Calculated properties

Calculations on In2Ga2AlP5 (R3m) with MACE-MPA-0 (machine-learned potential) yield a C44 of 32.41 GPa, a ν_H of 0.293, a theoretical Vickers hardness (H_v, empirical model) of 5.523 GPa, a speed of sound (longitudinal, polycrystalline) of 5.624 km s⁻¹, a polycrystalline shear wave velocity of 3.042 km s⁻¹ and a θ_D from the mean sound velocity of 354.7 K.
Calculations on Fe2CoPd (P-6m2) with SevenNet-0 (machine-learned potential) yield a C44 of 35.68 GPa, a ν_H of 0.411, a speed of sound (longitudinal, polycrystalline) of 5.156 km s⁻¹, a polycrystalline shear wave velocity of 2.001 km s⁻¹ and a θ_D from the mean sound velocity of 284.7 K.
Calculations on TaMo (Pm-3m) with PBE yield a C44 of 64.89 GPa, a ν_H of 0.344, a speed of sound (longitudinal, polycrystalline) of 4.983 km s⁻¹, a polycrystalline shear wave velocity of 2.430 km s⁻¹ and a θ_D from the mean sound velocity of 317.0 K.
With MACE-MPA-0 (machine-learned potential), we obtain for AgAuY2O4 (P-6m2) a C44 of 13.20 GPa.
Calculations on 1T-HfSe2 (P-3m1) with LDA yield a C44 of 14.69 GPa and a ν_H of 0.194.
Calculations on 3R-AgInO2 with PET-MAD-S 1.6 (machine-learned potential) yield a C44 of 7.36 GPa and a ν_H of 0.391.
Calculations on face-centered cubic Sn with PBE+rVV10L yield a C44 of 17.13 GPa.
Calculations on Ti3Mo3C4Si2 (P-3m1) with SevenNet-l3i5 (machine-learned potential) yield a C44 of 93.81 GPa.
With LDA, we obtain for B2 RuAl (Pm-3m) (using the RuSi cell parameters) a C44 of 169.6 GPa, a ν_H of 0.294, a speed of sound (longitudinal, polycrystalline) of 7.504 km s⁻¹, a polycrystalline shear wave velocity of 4.051 km s⁻¹ and a θ_D from the mean sound velocity of 585.1 K. As measured, unstrained RuAl (Pm-3m) has a Poisson's ratio of 0.28 (polycrystal, experimental column of Table 8).
Calculations on NaLiSc2Se4 (P4/mmm) with PBE yield a C44 of 30.03 GPa.
With LDA, we obtain for t-Te a C44 of 48.35 GPa, a ν_H of 0.243, a speed of sound (longitudinal, polycrystalline) of 3.316 km s⁻¹, a polycrystalline shear wave velocity of 1.933 km s⁻¹ and a θ_D from the mean sound velocity of 200.8 K. Experiment gives it a C44 of 30.94 GPa (single crystal), a Poisson's ratio of 0.33 (hexagonal), a longitudinal speed of sound of 2610 m/s, a transverse speed of sound of 1.41 km/s (polycrystal, 98% dense, ultrasonic pulse-echo) and a Debye temperature of 153 K (low temperature limit).
With MACE-MPA-0 (machine-learned potential), we obtain for Sc2GaAlO6 (R3) a C44 of 77.98 GPa, a ν_H of 0.296, a speed of sound (longitudinal, polycrystalline) of 8.228 km s⁻¹, a polycrystalline shear wave velocity of 4.428 km s⁻¹ and a θ_D from the mean sound velocity of 668.9 K.
Calculations on Ti2NbPt (Fm-3m) with r²SCAN yield a C44 of 53.98 GPa, a ν_H of 0.339, a speed of sound (longitudinal, polycrystalline) of 5.176 km s⁻¹, a polycrystalline shear wave velocity of 2.552 km s⁻¹ and a θ_D from the mean sound velocity of 339.5 K.
With PET-OMat-S (machine-learned potential), we obtain for ScMg2Se3F (P-6m2) a C44 of 40.21 GPa, a ν_H of 0.287, a speed of sound (longitudinal, polycrystalline) of 5.263 km s⁻¹, a polycrystalline shear wave velocity of 2.877 km s⁻¹ and a θ_D from the mean sound velocity of 359.2 K.
Calculations on Ga6BSb7 (R3m) with PET-MAD-S 1.6 (machine-learned potential) yield a C44 of 30.50 GPa.
Calculations on Ta3Nb3C2As4 (P-3m1) with MACE-MPA-0 (machine-learned potential) yield a C44 of 50.62 GPa, a ν_H of 0.374, a speed of sound (longitudinal, polycrystalline) of 4.847 km s⁻¹, a polycrystalline shear wave velocity of 2.171 km s⁻¹ and a θ_D from the mean sound velocity of 292.4 K.
With MACE-MPA-0+D3(BJ) (machine-learned potential), we obtain for Li2PTaO6 (R3) a C44 of 28.91 GPa, a ν_H of 0.268, a speed of sound (longitudinal, polycrystalline) of 5.445 km s⁻¹, a polycrystalline shear wave velocity of 3.067 km s⁻¹ and a θ_D from the mean sound velocity of 478.9 K.
Calculations on WSiGe (P3212) with MACE-MPA-0 (machine-learned potential) yield a C44 of 129.8 GPa, a ν_H of 0.275, a speed of sound (longitudinal, polycrystalline) of 6.275 km s⁻¹, a polycrystalline shear wave velocity of 3.497 km s⁻¹ and a θ_D from the mean sound velocity of 478.9 K.
Calculations on In5ScN6 (P31m) with PET-OMat-S (machine-learned potential) yield a C44 of 51.80 GPa, a ν_H of 0.306, a speed of sound (longitudinal, polycrystalline) of 5.611 km s⁻¹, a polycrystalline shear wave velocity of 2.965 km s⁻¹ and a θ_D from the mean sound velocity of 392.8 K.
Calculations on TiNbRu4Al2 (R-3m) with PET-OMat-S (machine-learned potential) yield a C44 of 97.01 GPa, a ν_H of 0.303, a speed of sound (longitudinal, polycrystalline) of 6.317 km s⁻¹, a polycrystalline shear wave velocity of 3.360 km s⁻¹ and a θ_D from the mean sound velocity of 458.3 K.
With MACE-MPA-0 (machine-learned potential), we obtain for Ni9Pt2Mn (P4/mmm) a C44 of 123.4 GPa.
With PBE, we obtain for Au a C44 of 26.20 GPa, a ν_H of 0.437, a speed of sound (longitudinal, polycrystalline) of 3.005 km s⁻¹, a polycrystalline shear wave velocity of 1.003 km s⁻¹ and a θ_D from the mean sound velocity of 129.7 K. Measurements on it find a C44 of 42.4 GPa (cubic, single crystal, 298 K, adiabatic), a Poisson's ratio of 0.44 (fcc), a longitudinal speed of sound of 3.24 km/s (polycrystal, 295 K), a transverse speed of sound of 1.2 km/s (polycrystal, 295 K) and a Debye temperature of 165 K (compiled low-temperature limit).
Calculations on ordered In0.5Ga0.5S (P63mc) with PET-OMAD-S+D3(BJ) (machine-learned potential) yield a C44 of 13.63 GPa and a ν_H of 0.277.
With PET-OMat-S (machine-learned potential), we obtain for GdNi2Si3 (P6/mmm) a C44 of 63.90 GPa.